Computed values

γ-InSe (ε_biax = -3% in the (0001) plane) was studied in HSEsol, where its theoretical smallest direct gap equals 1.641 eV. When unstrained InSe (rhombohedral, R3m) is measured, the smallest direct gap is 1.35 eV.
rhombohedral Al3Ga2PSb4 (space group #160) (+1.5% shear, axes [0001] and [11-20]) was studied in hybrid DFT (HSE06), where its theoretical smallest direct gap equals 0.661 eV, its strain energy per atom equals 0.617 meV per atom and its shear stress equals 0.483 GPa.
rhombohedral Sn2ZrS6 (space group #148) was studied in HSE06+D3(BJ), where its theoretical smallest direct gap equals 1.716 eV, its harmonic mean of the directional hole effective masses equals 0.561 m_e, its Hill shear modulus equals 24.32 GPa, its modulus of elasticity (Hill average) equals 61.02 GPa, its C11 equals 127.0 GPa and its C12 equals 39.80 GPa.
monoclinic ScYGe2O7 (space group #5) (ε_biax = -0.8% in the (001) plane) was studied in DD-RSH-CAM, where its theoretical smallest direct gap equals 7.931 eV.
Within hybrid DFT (HSE06), rhombohedral Al4P3As (space group #160) (under an applied pressure of 2 GPa) is found to have a theoretical smallest direct gap of 3.001 eV.
Rb2CaCd2Te4 (space group C2/m) was studied in hybrid DFT (HSE06), where its theoretical smallest direct gap equals 2.183 eV and its harmonic mean of the directional hole effective masses equals 0.546 m_e.
monoclinic CuMgKS2 (space group #13) (+3% shear, axes [001] and [010]) was studied in DD-RSH-CAM, where its theoretical smallest direct gap equals 4.925 eV.
Within optB86b-vdW, tetragonal BaSe3 (space group #113) is found to have a theoretical smallest direct gap of 1.070 eV. Experiment gives it a smallest direct gap of 1.7 eV (powder, optical absorption edge).